Computed values

| compound | space group | functional | length of lattice vector a [angstrom] | length of lattice vector c [angstrom] | crystallographic density D_x [g/cm^3] | mean nearest-neighbour (NN) spacing [angstrom] | average distance between Mn and its 2 nearest neighbours [angstrom] | experiment |
|---|---|---|---|---|---|---|---|---|
| rhombohedral La3Mn2Sb3O14 | R-3m | DFT (r2SCAN) | 7.559 | 17.79 | 6.317 | 2.045 | 2.092 | a = 7.539, c = 17.789 Å (295 K, X-ray powder diffraction) |